Calculated properties

Within HSE06, InGaS3 (space group Pnnm) is found to have a calculated least direct gap of 2.85 eV. When InGaS3 (P61) is measured, the band gap is 2.73 eV (imaging spectroscopic ellipsometry).